Calculated properties

At the r2SCAN level, AgIn5S8 in Pmma (spin-paired calculation) shows a bulk modulus K of 71 GPa.
At the r2SCAN+DMFT at 600 K with a fixed double counting level, Fe4Pt in I4/mmm (double counting: fixed, bands: r2scan, kelvin: 600) shows a magnetic-ion contribution to the states at the poorer edge of the DMFT gap (0 if there is no gap or a wide band sets it) of 0.00 % and an average long-lived magnetic moment of the Fe atoms from DMFT of 2.09 μ_B.
At the r2SCAN+U level, LiNiPO4 in Cmcm shows a mean atomic volume of 9.6 A^3/atom. Experimentally, LiNiPO4 (Pnma) has a volume of 9.81 Å³/atom (diffraction).
According to a learned potential, Reuss's bound at 300 K, on a structure that the potential relaxed and DFT didn't, monoclinic K2TeBr6 has a Reuss-averaged bulk modulus B_R at 300 K (ML potential) of 10.8 GPa.